formula & space group & case & theory & remark & result & experiment \\
\hline
tetragonal MnOsSi$_{4}$ & P4/mmm & - & r2SCAN & - & a-axis length 2.836 angstrom; c lattice constant 10.24 angstrom; density ρ 7.208 g cm⁻³; mean distance to the closest neighbouring atom 2.373 angstrom; mean Os–neighbor distance (8 nearest neighbors) 2.495 angstrom & - \\
BaIn2TeSe3 & C2 & -3% biaxial strain in the (100) plane & HISS+SOC & - & computed direct band gap 2.672 eV & - \\
tetragonal BaCa$_{3}$S$_{4}$ & P4/mmm & - & LDA & - & cell volume per atom 24.3 Å³ per atom & - \\
tetragonal CuAu$_{2}$Zn$_{3}$ & P4/mmm & - & r2SCAN & - & density ρ 12.41 g cm⁻³; mean distance to the closest neighbouring atom 2.640 angstrom; a-axis length 3.092 angstrom; c lattice constant 9.145 angstrom; mean Cu-site bond distance (CN = 8) 2.561 angstrom & - \\
monoclinic BiO$_{2}$ & C2/c & uniaxial strain ∥ [001]: +3%, transverse dimensions constant & r2SCAN & without LO-TO splitting & maximum zone-center phonon frequency (no LO-TO splitting) 651 cm^-1 & - \\
trigonal SrRuTeO$_{6}$ & P312 & under 20 GPa pressure & r2SCAN+SOC & - & largest atomic spin magnetic moment 1.490 μB; maximum on-site orbital magnetic moment (absolute value) 0.027 μB & - \\
cubic Ba$_{2}$CdSeO$_{6}$ & Fm-3m & - & HSE06 & - & computed energy gap 1.75 eV & - \\
rhombohedral Ta$_{2}$CoAl$_{3}$ & R-3m & - & LDA & - & lowest optical phonon frequency at Γ (imaginary shown as negative) 102.7 cm^-1 & - \\
Hf3BN2 & Immm & -0.75% biaxial strain in the (001) plane & HSE03 & - & computed energy gap 0.00 eV & - \\
rhombohedral InGaNAs & R3m & - & PBEsol & without LO-TO splitting & maximum zone-center phonon frequency (no LO-TO splitting) 553 cm^-1 & - \\
As2SSe2 & R-3m & +3% biaxial strain in the (0001) plane & vdW-DF-cx & - & lowest optical phonon frequency at Γ (imaginary shown as negative) 37.74 cm^-1 & - \\
tetragonal MgZn$_{2}$O$_{3}$ & I4/mmm & (001) plane strained biaxially by +0.8% & MS-B86bl & - & computed direct band gap 2.652 eV & MgZn2O3 (alloy, P63mc): band gap = 3.99 eV (film, optical transmission) \\
ScCu2Al3 & P6/mmm & - & PBEsol & without LO-TO splitting & maximum zone-center phonon frequency (no LO-TO splitting) 518 cm^-1 & - \\
orthorhombic Na$_{2}$AgCl$_{3}$ & Immm & - & PBEsol & without LO-TO splitting & maximum zone-center phonon frequency (no LO-TO splitting) 196 cm^-1 & - \\
tetragonal CsRbBr$_{2}$F$_{2}$ & I4mm & - & B3LYP+SOC & - & computed direct band gap 3.801 eV; isotropic shear modulus μ (Hill approximation) 5.29 GPa; Young's modulus (Voigt–Reuss–Hill average) 14.22 GPa; C$_{11}$ 24.56 GPa; C$_{12}$ 8.65 GPa; C$_{13}$ 10.10 GPa & - \\
rhombohedral WSTe & R3m & (0001) plane strained biaxially by -1.5% & PET-MAD-S 1.6+D3(BJ) (machine-learned potential) & - & cell volume per atom 20.7 Å³ per atom & - \\
orthorhombic Sr$_{2}$MgSe$_{3}$ & Immm & - & AM05 & - & cell volume per atom 27.0 Å³ per atom & - \\
cubic Zr$_{2}$RuRh & Fm-3m & - & PET-OMat-S (machine-learned potential) & - & formation energy from the elements -0.70 eV per atom & - \\
rhombohedral BaSrPdGa & R3m & under 4 GPa pressure & PBEsol & - & electronic DOS in a window of about ±0.2 eV centered on the Fermi energy 0.898 states/eV per atom; mean magnitude of the group velocity on the Fermi surface 3.168 10⁵ m/s & - \\
tetragonal TaRu$_{3}$Al$_{2}$ & P4/mmm & - & r2SCAN+SOC & - & electronic DOS in a window of about ±0.4 eV centered on the Fermi energy 0.376 states/eV per atom & - \\
tetragonal TaNi$_{6}$Cd & P4/mmm & - & PBEsol & - & formation energy from the elements -0.19 eV per atom & - \\
tetragonal NaZnCdGaO$_{4}$ & I-4 & - & HSE06 & - & formation energy from the elements -1.59 eV per atom & - \\
monoclinic V$_{2}$SiGe & P2$_{1}$ & - & LAK & doubtful: it includes the strain energy of another functional's geometry & formation energy from the elements -0.29 eV per atom & - \\
tetragonal La$_{3}$FeIn & P4mm & - & AM05 & - & cell volume per atom 28.1 Å³ per atom & - \\
rhombohedral BaSrBiBr & R-3m & - & r2SCAN+D4 & - & cell volume per atom 42.0 Å³ per atom & - \\
tetragonal Zr$_{2}$PdGe & P4/mmm & - & PBEsol+DMFT & - & maximum long-time d-shell magnetic moment in the paramagnetic phase 0.017 μB; largest equal-time local magnetic moment of any d shell 0.791 μB; m*/m$_{band}$ 1.004 & - \\
fct CoPt & - & -1.2% [110] uniaxial strain & MACE-MPA-0 (machine-learned potential) & - & cell volume per atom 13.5 Å³ per atom & unstrained CoPt (P4/mmm): volume = 13.34 Å³/atom (diffraction) \\
rhombohedral RbBiTe$_{2}$ & R-3m & - & PET-OMat-S (machine-learned potential) & - & C$_{44}$ 16.31 GPa; Voigt-Reuss-Hill Poisson ratio ν$_{VRH}$ 0.253; v$_{L}$ (polycrystal) 2.753 km s⁻¹; isotropic aggregate V$_{S}$ 1.584 km s⁻¹; θ$_{D}$^el 153.2 K & - \\
tetragonal Mg$_{3}$TiRh$_{4}$ & P4/mmm & - & AM05 & - & formation energy from the elements -0.57 eV per atom & - \\
hexagonal ZrAuMg$_{4}$ & P6/mmm & - & r2SCAN+SOC & - & electronic DOS in a window of about ±0.2 eV centered on the Fermi energy 0.431 states/eV per atom & - \\
ZnIn2SnSb4 & I-42m & - & r2SCAN & without LO-TO splitting & maximum zone-center phonon frequency (no LO-TO splitting) 187 cm^-1 & - \\
cubic Mo$_{6}$SiAs & Pm-3 & - & HSE06 & - & formation energy from the elements -0.20 eV per atom & - \\